Calculated properties

Ag2PbGeO4 (P-3m1), at 4 GPa; MACE-MPA-0 (machine-learned potential); atomic volume: 14.9 Å³/atom
2H-GaSb; SCAN; atomic volume: 28.6 Å³/atom
ScBiGa<sub>2</sub>O<sub>6</sub> (R3); DFT (PBE); atomic volume: 11.8 Å³/atom
CeOCl (Cmme); DFT (PBE); atomic volume: 19.3 Å³/atom; vs experimental value: CeOCl (P4/nmm): volume 19.08 Å³/atom (diffraction)
A15 V<sub>3</sub>Pb; MS2; atomic volume: 15.3 Å³/atom; vs experimental value: volume 15.04 Å³/atom (diffraction)
ordered Cd<sub>0.5</sub>Zn<sub>0.5</sub>Te (P3m1), at 3 GPa; PET-OMat-S+D3(BJ) (machine-learned potential); atomic volume: 29.5 Å³/atom
Be2Ir4GaAl (R-3m), -1.6% biaxial strain in the (0001) plane; DFT (r2SCAN); atomic volume: 12.1 Å³/atom
Mn<sub>2</sub>FePdNi<sub>12</sub> (Pmmm); PET-OMat-S (machine-learned potential); atomic volume: 11.4 Å³/atom
HfZrTi<sub>2</sub>Se<sub>8</sub> (Amm2); DFT (PBE); atomic volume: 22.9 Å³/atom
SnSiO4 (C2221); DFT (PBE); atomic volume: 17.5 Å³/atom
RhCo<sub>3</sub> (R-3m); DFT (PBEsol); atomic volume: 11.4 Å³/atom
fluorite-type PtAl<sub>2</sub>; optB88-vdW; atomic volume: 17.5 Å³/atom; vs experimental value: volume 17.20 Å³/atom (diffraction)
Sc<sub>6</sub>Al<sub>2</sub>CN (Fm-3m); DFT (r2SCAN); atomic volume: 17.6 Å³/atom
Fe4C (Pm-3m); PET-OMat-S (machine-learned potential); atomic volume: 10.6 Å³/atom
rocksalt CeO; WC; atomic volume: 15.0 Å³/atom
MoTi<sub>2</sub>NbN<sub>4</sub> (P2/m); DFT (PBEsol); atomic volume: 9.7 Å³/atom